Computed values

With HSE06, we obtain for hexagonal AgMg3Si2Y3 (No. 189) a computed E_g of 0.00 eV.
Calculations on monoclinic MgPb5SSe5 (No. 10) (+1.5% biaxial strain in the (001) plane) with PBEsol yield a computed E_g of 0.22 eV.
Calculations on CuAu-ordered AgInSe2 (P-4m2) with PBEsol+D3(BJ) yield a computed E_g of 0.00 eV. In the lab, AgInSe2 (chalcopyrite, I-42d) shows a band gap of 1.24 eV (300 K).
With TPSS, we obtain for TiReSi (P-62m) a computed E_g of 0.00 eV.
Calculations on orthorhombic Ge3Si7 (No. 44) (+0.5% uniaxial strain along [010]) with optB88-vdW yield a computed E_g of 0.49 eV. Measurements on Si0.7Ge0.3 (alloy, amorphous) find an optical gap of 1.5 eV (film, hydrogenated (a-SiGe:H), Tauc plot).
Calculations on trigonal Ga3Pd2 (No. 164) (on the lattice of Pd2Al3) with HSE12s yield a computed E_g of 0.00 eV.
With r2SCAN, we obtain for rhombohedral C3Mo2Zr2 (No. 166) a computed E_g of 0.00 eV.
Calculations on trigonal BGa4InP6 (No. 156) with r²SCAN0 yield a computed E_g of 1.80 eV.
Calculations on hexagonal AgLiP2Sr2 (No. 187) with PBEsol yield a computed E_g of 0.59 eV.
With HSE06, we obtain for orthorhombic AlRuTa2 (No. 71) (on the lattice of Mo2RuAl) a computed E_g of 0.00 eV.
Calculations on trigonal Al2Au2LaZn (No. 164) with OFR2 yield a computed E_g of 0.00 eV.
With HISS+SOC, we obtain for monoclinic Au2STe2 (No. 12) (remark: doubtful) a computed E_g of 0.24 eV.
Calculations on tetragonal MgO2Zn (No. 123) (-3% uniaxial strain along [110]) with r²SCAN+D3(BJ) yield a computed E_g of 2.33 eV. As measured, Mg0.5Zn0.5O (alloy) has a band gap of 4.5 eV (film).
With PBEsol, we obtain for zinc-blende GeSi (No. 216) a computed E_g of 0.46 eV. When Si0.5Ge0.5 (alloy, amorphous) is measured, the optical gap is 1.45 eV (film, hydrogenated a-Si,Ge:H, about 50 at.% Ge, glow discharge, Tauc plot).
Calculations on monoclinic AsAu2O8P (No. 5) with HSE06 yield a computed E_g of 3.60 eV.
With optB88-vdW, we obtain for tetragonal Nb6Se4TaV (No. 107) a computed E_g of 0.00 eV.
With LDA, we obtain for trigonal GaIn2N3 (No. 164) (-0.75% uniaxial strain along [0001]) a computed E_g of 0.45 eV.
Calculations on rhombohedral Na2O6SnTe (No. 146) with HSE06 yield a computed E_g of 4.44 eV.
Calculations on trigonal AuGa3Sc2 (No. 156) with HSE06 yield a computed E_g of 0.00 eV.
Calculations on HfTiGe2 (P2/m) with HSE06 yield a computed E_g of 0.00 eV.
Calculations on trigonal O7SZn8 (No. 156) with PBEsol yield a computed E_g of 0.65 eV.
With AM05, we obtain for HfV2C3 (P-3m1) a computed E_g of 0.00 eV.
With evGW0@r²SCAN, we obtain for tetragonal As2CuGa3Te2 (No. 115) (-0.5% biaxial strain in the (110) plane) a computed E_g of 0.76 eV.
With HSEsol, we obtain for tetragonal Cu2O4SiZn (No. 82) (remark: doubtful) a computed E_g of 1.21 eV.
With PBEsol, we obtain for tetragonal CsH2NaPd (No. 107) (-1.5% biaxial strain in the (001) plane) a computed E_g of 0.33 eV.
Calculations on orthorhombic Sb2Sc3Se (No. 71) (-1.2% uniaxial strain along [100]) with r2SCAN yield a computed E_g of 0.00 eV.
With SOGGA11, we obtain for orthorhombic Al3GaMo4Zr4 (No. 38) a computed E_g of 0.00 eV.
With HSE06, we obtain for hexagonal KSiTl (No. 187) a computed E_g of 0.00 eV.
With mBJ, we obtain for CdHe2HfF6 (Fm-3m) a computed E_g of 9.78 eV.
With HSE06, we obtain for trigonal Be2CdTe6Zn3 (No. 156) a computed E_g of 2.23 eV.
With LDA (VWN), we obtain for tetragonal Ag2BaSi2 (No. 139) (+1% biaxial strain in the (110) plane) a computed E_g of 0.00 eV.
With DSH, we obtain for cubic lead(II) oxide (No. 198) a computed E_g of 3.51 eV. Measurements on PbO (tetragonal alpha-PbO, P4/nmm) find a band gap of 1.9 eV (optical measurement).